hexagonal BHf3Ni2Rh3 (space group P-62m) by DFT-PBEsol -> density of electronic states g(E) within roughly 0.4 eV on either side of the Fermi level 0.463 states/eV per atom, Hill shear modulus 102.3 GPa, E_Hill 265.3 GPa, single-crystal elastic constant C11 365.2 GPa, single-crystal elastic constant C12 144.5 GPa, single-crystal elastic constant C13 157.6 GPa
Ni2AuSi (space group P4/mmm), on the lattice of Ni2AuGa by DFT-HSE06 (remark: doubtful) -> net magnetic moment μ 0.14 μB per atom
Ru2IrNi2Al5 (space group P4mm), +3% uniaxial strain along [100], other dimensions held by PET-OMat-S (machine-learned potential) -> strain energy 9.623 meV per atom, uniaxial stress σ (positive in tension) 7.637 GPa
hexagonal AgHfSn (space group P63mc) by DFT-PBEsol -> density of electronic states g(E) within roughly 0.2 eV on either side of the Fermi level 0.331 states/eV per atom, Hill shear modulus 47.79 GPa, E_Hill 125.8 GPa, single-crystal elastic constant C11 190.2 GPa, single-crystal elastic constant C12 101.5 GPa, single-crystal elastic constant C13 78.11 GPa
MnPd5P (space group P4/mmm) by PET-OMat-S (machine-learned potential) -> V/N 15.2 Å³/atom
monoclinic CoNiZr2 (space group P21/m), +0.5% biaxial strain parallel to (001) by DFT-r2SCAN (remark: without LO-TO splitting) -> highest-frequency Γ mode without LO–TO splitting 218 cm⁻¹
tetragonal BaPtSi3 (space group I4mm) by DFT-r2SCAN -> density of electronic states g(E) within roughly 0.4 eV on either side of the Fermi level 0.316 states/eV per atom, highest phonon frequency at q = 0 for the cell used in the calculation 349.6 cm⁻¹
K2MgSnS4 (space group I-42m) by DFT (LDA) -> V/N 23.1 Å³/atom
InAl3AsBi3 (space group Amm2) by r2SCAN+D3(BJ) -> ΔEf -0.08 eV atom⁻¹
tetragonal CaCl4Zn (space group I41/a) by DFT-PBEsol -> bulk modulus B0 42 GPa
trigonal AuCu2Sn2 (space group P3m1), external pressure of 3 GPa by DFT-PBEsol (remark: without LO-TO splitting) -> highest-frequency Γ mode without LO–TO splitting 203 cm⁻¹
rhombohedral arsenic triselenide (space group R-3m) by optPBE-vdW -> V/N 24.4 Å³/atom; vs experiment: As2Se3 (P21/c): volume 25.62 Å³/atom (diffraction)